According to DD-PBE0, CdGeCl4 in C2/m has a theoretical band-gap energy of 4.6 eV. At the PBEsol+D3 level, ordered HgS0.5Se0.25Te0.25 in P3m1, #156 shows a theoretical band-gap energy of 0.0 eV. According to revPBE0, Ag2CdSiSTe3 in Cm, #8 has a theoretical band-gap energy of 1.8 eV. At the rev-vdW-DF2 level, ordered PBr1.5I1.5 in P-6, #174 (3 GPa) shows a theoretical band-gap energy of 0.0 eV. According to HSE06, VB4 in Immm, #71 has a theoretical band-gap energy of 0.0 eV. According to HSE06, ScBr2I in P63/mmc, #194 has a theoretical band-gap energy of 0.0 eV. According to revM11, ZnSnSSe in P63mc, #186 ((0001)-plane biaxial strain: +1%) has a theoretical band-gap energy of 5.2 eV. According to HSEsol, Co5Pt4Ni in Pmmm, #47 has a theoretical band-gap energy of 0.0 eV. At the PBEsol level, Fe4Ir in I4/m (+1.2% biaxial strain in the (100) plane) shows a theoretical band-gap energy of 0.0 eV. According to r2SCAN, Au5Zn3 in P4/mmm (+1.5% biaxial strain in the (001) plane) has a theoretical band-gap energy of 0.0 eV. According to r2SCAN, ordered Hf0.5Ti0.5Ag5 in I4/mmm, #139 has a theoretical band-gap energy of 0.0 eV. According to evGW0@r2SCAN, GaSeBr7 in Pc, #7 (+2% [100] uniaxial strain) has a theoretical band-gap energy of 4.3 eV. According to LDA, Pt6CdAl in P4/mmm, #123 has a theoretical band-gap energy of 0.0 eV. According to HISS, L10 VRh has a theoretical band-gap energy of 0.0 eV. At the r2SCAN level, AuAlS2 in I-42d, #122 shows a theoretical band-gap energy of 1.3 eV. According to rev-vdW-DF2, ScSe3 in Cmcm, #63 (-2.4% [010] uniaxial strain) has a theoretical band-gap energy of 0.0 eV. At the r2SCAN level, Zn3Hg3Se5Te in C2/m, #12 shows a theoretical band-gap energy of 0.0 eV. According to HSE06, Ba3NiO4 in R-3c, #167 has a theoretical band-gap energy of 3.5 eV. According to WC, TiAsTe4 in P2/m, #10 has a theoretical band-gap energy of 0.0 eV. At the MN15 level, thortveitite-type manganese(II) pyrovanadate ((001)-plane biaxial strain: -1.6%) (remark: doubtful) shows a theoretical band-gap energy of 4.3 eV. Measurements on unstrained Mn2V2O7 (beta, monoclinic thortveitite-like, C2/m) find a band gap of 1.75 eV (powder, UV-vis diffuse reflectance). According to HSE12s, Mo2CrTiN4 in P-3m1, #164 has a theoretical band-gap energy of 0.0 eV. According to r2SCAN, PdCoNiAuIn6 in Pm, #6 ((001)-plane biaxial strain: +1.5%) has a theoretical band-gap energy of 0.0 eV. According to r2SCAN, PtNi2Ga in I-4m2, #119 (7.5 GPa) has a theoretical band-gap energy of 0.0 eV. At the TM level, Ba3ScO in Pm-3m, #221 shows a theoretical band-gap energy of 0.0 eV.